DFT results

r²SCAN predicts that SnGe3Si6 in Imm2 has a volume of 22.1 Å³ per atom.
r2SCAN+D3(BJ) gives trigonal Hf<sub>2</sub>TaSe<sub>3</sub>Te<sub>3</sub> in P3m1, trigonal (-3% (0001) biaxial strain) a volume of 25.4 Å³ per atom.
MACE-MPA-0 (machine-learned potential) gives tetragonal AgIn<sub>2</sub>BiS<sub>2</sub> in I-4m2, tetragonal a volume of 29.6 Å³ per atom.
PET-MAD-S 1.6 (machine-learned potential) predicts that rhombohedral Zr<sub>2</sub>BiSb in R3m, rhombohedral (ε_[0001] = -1.5%, uniaxial) has a volume of 25.8 Å³ per atom.
HSE predicts that tetragonal Y<sub>2</sub>ZrP<sub>3</sub> in I4/mmm, tetragonal (+0.5% (001) biaxial strain) has a volume of 21.1 Å³ per atom.
MACE-MPA-0 (machine-learned potential) predicts that orthorhombic LiFeF<sub>4</sub> in Cmmm, orthorhombic has a volume of 12.1 Å³ per atom.
AM05 predicts that rhombohedral BaAgAl<sub>2</sub> in R-3m, rhombohedral has a volume of 26.1 Å³ per atom.
r²SCAN predicts that double perovskite Ba<sub>2</sub>ScSbO<sub>6</sub> has a volume of 13.9 Å³ per atom.
LDA gives monoclinic ordered AuAlS<sub>0.5</sub>Se<sub>1.5</sub> in C2, monoclinic (remark: doubtful: it relaxed to a cell whose proportions differ from the given one's by over 8%) a volume of 22.0 Å³ per atom.
r²SCAN gives orthorhombic Al<sub>5</sub>Sb<sub>3</sub>O<sub>3</sub> in Pmm2, orthorhombic a volume of 22.6 Å³ per atom.
GGA-PBEsol predicts that orthorhombic TaZr<sub>3</sub> in Pmm2, orthorhombic has a volume of 20.9 Å³ per atom.
LDA gives orthorhombic B<sub>2</sub>Al<sub>2</sub>N<sub>3</sub>As in Cmm2, orthorhombic a volume of 10.0 Å³ per atom.
GFN1-xTB (tight binding) gives tetragonal ordered GaP<sub>0.5</sub>As<sub>0.25</sub>Sb<sub>0.25</sub> in P-42m, tetragonal a volume of 24.3 Å³ per atom.
GGA-PBEsol gives trigonal CsNaPH in P3m1, trigonal (at 2 GPa) a volume of 23.7 Å³ per atom.
PET-MAD-S 1.6+D3(BJ) (machine-learned potential) predicts that orthorhombic AlBiO<sub>4</sub> in Cmmm, orthorhombic has a volume of 11.1 Å³ per atom.
PBEsol+D3(BJ) gives orthorhombic KAuO<sub>2</sub> in Cmcm, orthorhombic (remark: doubtful: it relaxed to a cell whose proportions differ from the given one's by over 8%) a volume of 17.5 Å³ per atom. Experiment gives KAuO2 (Pmmm) a volume of 15.75 Å³/atom (diffraction).
LDA gives trigonal Sn<sub>2</sub>PtS<sub>3</sub>Se<sub>3</sub> in P3m1, trigonal (ε_[0001] = -2.4%, uniaxial) (remark: doubtful: it relaxed to a cell whose proportions differ from the given one's by over 8%) a volume of 21.1 Å³ per atom.
WC predicts that orthorhombic ordered Mg<sub>0.5</sub>Hg<sub>0.5</sub>Te<sub>0.5</sub>Se<sub>0.5</sub> in Pmm2, orthorhombic has a volume of 30.6 Å³ per atom.
vdW-DF2 predicts that tetragonal AuAlSe<sub>2</sub> in P4<sub>2</sub>/m, tetragonal has a volume of 32.9 Å³ per atom.
r²SCAN predicts that Co2NiGe2 in R3m (-0.8% uniaxial strain along [11-20]) has a volume of 11.7 Å³ per atom.
GGA-PBEsol gives tetragonal MgNi<sub>2</sub>Ga in P4/mmm, tetragonal a volume of 12.5 Å³ per atom.
LDA predicts that TaZr2 in P6/mmm has a volume of 19.7 Å³ per atom.
PET-OMAD-S (machine-learned potential) predicts that monoclinic Be<sub>4</sub>Si<sub>3</sub>CN<sub>8</sub> in C2, monoclinic (ε_[001] = -1.2%, uniaxial) has a volume of 8.0 Å³ per atom.
r²SCAN predicts that tetragonal Ti<sub>2</sub>Co in I4/mcm, tetragonal has a volume of 14.7 Å³ per atom. When Ti2Co (Fd-3m) is measured, the volume is 12.70 Å³/atom (diffraction).
PET-MAD-S 1.6 (machine-learned potential) gives orthorhombic Y<sub>3</sub>Au<sub>3</sub>Ag<sub>3</sub>Al<sub>2</sub>Ga in Imm2, orthorhombic (ε_[001] = +2.4%, uniaxial) a volume of 19.8 Å³ per atom.
vdW-DF-cx gives rhombohedral MoSn<sub>2</sub>S<sub>6</sub> in R-3, rhombohedral a volume of 21.3 Å³ per atom.
HSE gives cubic Ba<sub>4</sub>Te<sub>3</sub>O in Pm-3m, cubic a volume of 39.6 Å³ per atom.
r²SCAN gives orthorhombic InAl<sub>5</sub> in Pmmm, orthorhombic a volume of 17.7 Å³ per atom.
rMS-RPBEl gives cubic IrAg<sub>7</sub> in Fm-3m, cubic a volume of 16.6 Å³ per atom.
SevenNet-l3i5 (machine-learned potential) predicts that PtNi in R-3m has a volume of 13.5 Å³ per atom.
HSE gives tetragonal TaNi in P4/nmm, tetragonal (+1.5% (001) biaxial strain) a volume of 14.5 Å³ per atom.
PET-OMat-S (machine-learned potential) gives trigonal Sn<sub>2</sub>PbSi in P3m1, trigonal a volume of 33.7 Å³ per atom.